Compound	Symmetry	System	Method	Remark	Result	experiment
Mo	Im-3m	(311) surface, 5.7 Å film	GGA-PBEsol	-	surface energy 3.45 J/m²	Mo (Im-3m): mean surface energy 1.96 J/m² (at melting point)
calcium copper oxychloride	I4/mmm, No. 139	(100) face, 9.5 Å film	LDA	-	work function 4.75 eV	-
MgCdS₂	R3m, No. 160	point defect Bi(S) (next to 3 Cd and 1 Mg), 1 in 14	GGA-PBE	-	net spin moment of the cell 0.998 μB; largest spin moment on one atom 0.270 μB	-
MoSeTe	P3̄m1, No. 164	2D sheet, 4 layers	PET-OMAD-S+D3(BJ) (machine-learned potential)	-	cleavage energy 1.05 J/m²	-
alpha-silicon nitride	-	neutral point defect V(Si) (site 2 of 2), 28-atom cell	LDA	-	net spin moment of the cell 4 μB; largest spin moment on one atom 0.906 μB	-
NiZnAs₂Te₂	Pmn2₁, No. 31	(100) face, 8.7 Å film	LDA	-	work function 4.60 eV	-
BaGa₂As₂	P2₁/c, No. 14	(010) face, 9.9 Å film	HSE06@PBE	-	calculated band gap 1.17 eV	-
Si₂CGe	Cm, No. 8	(010) face, 8.6 Å film	GGA-PBE	-	electron affinity 4.78 eV	-
LiH	R-3m	neutral Li interstitial, under -2.4% of biaxial strain in the (111) plane, 54-atom cell, H-rich	r²SCAN+rVV10	doubtful: it includes the strain energy of another functional's geometry	formation energy 4.20 eV	-
titanium	-	thin (001)-oriented layer, about 12 Å thick, with Fe for the outermost Ti	GGA-PBEsol	-	magnetic moment 0.66 μB per atom	-
LiCrRu₂	Fm3̄m, No. 225	(110) face, 6.2 Å film	r²SCAN	doubtful	work function 3.98 eV	-
HfSn₃S₈	C2/m, No. 12	2D sheet, 2 layers	r²SCAN+D3(BJ)	-	calculated band gap 1.18 eV	-
CdZnS₂	P3m1, No. 156	(112̄0) face, 3.9 Å film	PBE+D3	-	ionization energy 6.14 eV	-
ilmenite-type magnesium metastannate	-	(112̄0) face, 10.5 Å film	LDA	-	mean distance to the nearest neighbour 1.998 Å; distance between the film's outermost nuclei 9.915 Å; shortest distance between two atoms 1.899 Å	-
NaAgCl₂	P2/m, No. 10	neutral point defect V(Ag) (site 2 of 2), 24-atom cell, from the pure elements	PET-OMat-S (machine-learned potential)	-	formation energy 0.70 eV	-
TiTaSi4	F222	(110) surface, 6.3 Å film	GGA-PBE	-	work function 4.20 eV	-
Ta₈N₅	P4/mmm, No. 123	-	PET-MAD-S 1.6 (machine-learned potential)	-	elastic constant C44 81.12 GPa; Poisson's ratio (Hill average) 0.311	-
Nb	Im-3m	(110) surface, 4.7 Å film	GGA-PBEsol	-	density of states within about 0.2 eV of the Fermi level 1.391 states/eV per atom	-
CuAl2-type AgIn₂	-	(101) face, 6.6 Å film	GGA-PBE	-	density of states within about 0.2 eV of the Fermi level 0.508 states/eV per atom	-
HfSn₂	P6₂22, No. 180	(0001) face, 12.6 Å film	r²SCAN	-	density of states within about 0.2 eV of the Fermi level 0.494 states/eV per atom	-
HfTi₂C₃	P3̄m1, No. 164	-	GGA-PBE	-	density of states within about 0.4 eV of the Fermi level 0.158 states/eV per atom	-
alpha-tin selenide	-	2D sheet, 3 layers	HSE06@PBE	-	ionization energy 4.64 eV	SnSe (orthorhombic (GeS-type, Pnma)): ionisation energy 4.92 eV ((100) face, XPS secondary cut-off)
WMoO₆	Pm, No. 6	2D sheet, 2 layers	LDA	doubtful	ionization energy 7.72 eV	-
Ge4SSe2Te	-	sheet	GGA-PBEsol	-	electron affinity 3.38 eV	-
lead fluoride	R3̄m, No. 166	point defect Bi(Pb), under -3% of biaxial strain in the (111) plane, 12.5% Bi	GGA-PBEsol	-	lattice constant a 4.041 Å; lattice constant c 10.61 Å; mean distance from the doped site to its 8 nearest neighbours 2.418 Å; change in volume per atom 0.322 %	-
TiTaRu₂Al₂	Pmm2, No. 25	point defect Co(Ru) (next to 4 Al and 4 Ti), 25% Co	GGA-PBEsol	-	lattice constant a 3.099 Å; lattice constant b 4.278 Å; lattice constant c 13.11 Å; mean distance from the doped site to its 8 nearest neighbours 2.567 Å; change in volume per atom -1.802 %	-
Ge₄Si₃C	Cm, No. 8	(010) face, 3.8 Å film	GGA-PBEsol	-	ionization energy 4.95 eV	-
cubic Mn3Ga	Fm-3m	-	GGA-PBEsol	not the ground state	lattice constant a 5.670 Å; density 8.545 g/cm³; mean distance to the nearest neighbour 2.455 Å; shortest distance between two atoms 2.455 Å	Mn3Ga (D0_3, Fm-3m): a = 5.91 Å (cubic, out-of-plane parameter, film on V (001)); Mn3Ga (tetragonal, I4/mmm): density 7184 kg/m³ (300 K, from X-ray cell)
ZrTiSn₂Se₈	P2/m, No. 10	-	LDA (VWN)	-	density of states within about 0.4 eV of the Fermi level 0.346 states/eV per atom	-
CuPt-ordered In₂PAs	R3m, No. 160	(112̄0) face, 6.3 Å film	GGA-PBEsol	-	ionization energy 5.06 eV	-
CuGaSSe	P3m1	(11-20) surface, 5.8 Å film	GGA-PBEsol	-	calculated band gap 0.69 eV	bulk CuGaSSe (I-42d): optical gap 1.92 eV (temperature not clearly stated, probably 77 K, absorption)
TaSi₄C₅	R3m, No. 160	point defect As(C) (site 3 of 5), 1 in 20	GFN1-xTB (tight binding)	-	density of states within about 0.4 eV of the Fermi level 0.255 states/eV per atom	-